Computed values

1. cubic LuRu3B (lutetium ruthenium boride) (Pm-3m, #221), fixed HfRu3B cell: DFT-r2SCAN density of states N(E) averaged over approximately E_F ± 0.2 eV 1.231 states/eV per atom
2. Zn3S2Se (I-4m2): Stillinger-Weber (force field) volume 20.9 Å³/atom
3. stishovite (SiO2): PET-OMAD-S (machine-learned potential) volume 7.9 Å³/atom; vs measured: volume = 7.76 Å³/atom (diffraction)
4. hexagonal TiN (titanium nitride) (P-6m2, #187), fixed MoN cell: DFT-HSE06 net magnetization 0.47 μ_B/atom